{"formula": "FeSO₄", "sg": "Pmn2₁, orthorhombic", "case": "(1 0 0)-oriented surface, film 5.9 angstroms in thickness", "xc": "DFT-HSE06", "remark": "not the ground state; doubtful: the result may have an error that comes from the set-up or the analysis", "largest on-site spin moment [μB]": 3.540}
{"formula": "BaV2MoO8", "sg": "C2/m", "xc": "BEEF-vdW", "remark": "doubtful", "largest on-site spin moment [μB]": 1.238}
{"formula": "CaInGaF₆", "sg": "P312, trigonal", "case": "Mg dopant on an In site, 25% Mg doping", "xc": "mBEEF", "remark": "doubtful: the result may have an error that comes from the set-up or the analysis", "largest on-site spin moment [μB]": 0.173}
{"formula": "CdNiF₄", "case": "film, in (010) orientation,, approximately 10 Å in thickness, {110}-oriented with respect to the parent tetragonal axes", "xc": "DFT-PBEsol", "largest on-site spin moment [μB]": 1.671}
{"formula": "Ag2CrBr6", "sg": "R-3", "case": "sheet, 2 layers", "xc": "HSEsol", "remark": "doubtful: the run may have ended in a false, metastable or unconverged electronic or spin state", "largest on-site spin moment [μB]": 3.074}
{"formula": "KCrS₂", "sg": "P3̄m1, trigonal", "case": "(112̄0)-oriented surface, film 3.6 angstroms in thickness", "xc": "HSE06+SOC", "largest on-site spin moment [μB]": 3.115, "magnitude of the largest atomic orbital magnetic moment [μB]": 0.044}
{"formula": "H₂Cu₃O₂F₄", "sg": "P2₁/c, monoclinic", "xc": "PBEsol+D3(BJ)", "remark": "not the ground state; doubtful", "largest on-site spin moment [μB]": 0.596}
{"formula": "MnNiF₆", "sg": "R3̄, rhombohedral", "xc": "MVS", "largest on-site spin moment [μB]": 3.040}
{"formula": "LiUN2", "sg": "I41/amd", "case": "(001) surface, 5.5 Å film", "xc": "DFT-r2SCAN", "largest on-site spin moment [μB]": 1.077}
{"formula": "K2VBr6", "sg": "C2/m", "case": "(001) surface, 11.8 Å film", "xc": "HISS", "largest on-site spin moment [μB]": 1.080}
{"formula": "CoPO4", "sg": "Pnma", "xc": "TASK", "remark": "not the ground state", "largest on-site spin moment [μB]": 3.161, "measured": "ordered moment = 3.1 μB (for Co, neutron powder diffraction)"}
{"formula": "MoBiF6", "sg": "R-3", "xc": "HISS", "largest on-site spin moment [μB]": 2.044}
{"formula": "MnSe₂O₅", "sg": "C2/c, monoclinic", "case": "(0 0 1)-oriented surface, film 7.6 angstroms in thickness", "xc": "DFT (LDA)", "largest on-site spin moment [μB]": 4.779}
{"formula": "Ba2NiB2O6", "sg": "C2/m", "case": "(100) surface, 12.3 Å film", "xc": "rMS-RPBEl", "largest on-site spin moment [μB]": 1.713}
{"formula": "EuTaO₄", "sg": "C2/c, monoclinic", "xc": "DFT-HSE06", "largest on-site spin moment [μB]": 5.964}
{"formula": "TlMnVCl6", "sg": "P312", "xc": "DFT-r2SCAN", "largest on-site spin moment [μB]": 4.515}
{"formula": "HgMnO₃", "sg": "R3̄, rhombohedral", "xc": "HLE17", "largest on-site spin moment [μB]": 3.053}
{"formula": "monoclinic FeNbO₄", "sg": "P2/c, monoclinic", "xc": "DFT-r2SCAN", "largest on-site spin moment [μB]": 4.127}
{"formula": "Ir₄Cu₃O₁₂", "sg": "Im3̄, cubic", "case": "Mn dopant on an Ir site, 1 out of 8", "xc": "DFT-HSE06", "largest on-site spin moment [μB]": 2.878}
{"formula": "RbCo₂Se₂", "sg": "I4/mmm, tetragonal", "case": "(1 0 1)-oriented surface, film 7.4 angstroms in thickness", "xc": "HISS", "largest on-site spin moment [μB]": 2.325}
{"formula": "MnIn₂S₂Se₂", "sg": "C2, monoclinic", "xc": "DFT-PBEsol", "largest on-site spin moment [μB]": 4.102}
{"formula": "TaV2N", "sg": "C2/m", "case": "(001) surface, 8.4 Å film", "xc": "DFT-PBEsol", "remark": "doubtful", "largest on-site spin moment [μB]": 0.975}
{"formula": "MnGa₂O₄", "sg": "C2/m, monoclinic", "xc": "DFT (LDA)", "remark": "not the ground state", "largest on-site spin moment [μB]": 4.761, "measured": "MnGa2O4 (spinel, Fd-3m): ordered moment = 3.6 μB (for Mn, Mn2+ on tetrahedral A sites, neutron diffraction)"}
{"formula": "RuTlF₆", "sg": "R3̄, rhombohedral", "xc": "DFT-r2SCAN", "largest on-site spin moment [μB]": 1.825}
{"formula": "Ti₄Cr₃N₇", "sg": "I4mm, tetragonal", "xc": "HSEsol", "remark": "not the ground state", "largest on-site spin moment [μB]": 2.488}
{"formula": "Rb₁₁SrK₄Zn₈Ge₈", "sg": "Cm, monoclinic", "xc": "HSE12s", "largest on-site spin moment [μB]": 0.025}
{"formula": "Rb2MnHgCl6", "sg": "R-3", "case": "(10-10) surface, 8.4 Å film", "xc": "DFT-HSE06", "remark": "not the ground state", "largest on-site spin moment [μB]": 4.533}
{"formula": "CuCrO₂", "sg": "Cmcm, orthorhombic", "xc": "WC", "largest on-site spin moment [μB]": 2.664, "measured": "CuCrO2 (R-3m): ordered moment = 2.8 μB (for Cr, give or take 0.2, the largest moment of an elliptical helix, at 5 K, by neutron diffraction, on a single crystal)"}
{"formula": "HfFe₄Ge₆", "sg": "I4̄2m, tetragonal", "case": "(1 0 0)-oriented surface, film 9.1 angstroms in thickness", "xc": "DFT (LDA)", "largest on-site spin moment [μB]": 2.152}
{"formula": "Co₃B₂O₆ kotoite", "xc": "r2SCAN+rVV10", "remark": "not the ground state", "largest on-site spin moment [μB]": 2.665}
{"formula": "MoF₅", "sg": "C2/c, monoclinic", "xc": "DFT (LDA)", "largest on-site spin moment [μB]": 0.771}
{"formula": "CoSnF6", "sg": "R-3", "case": "(10-10) surface, 6.0 Å film", "xc": "WC", "largest on-site spin moment [μB]": 2.727}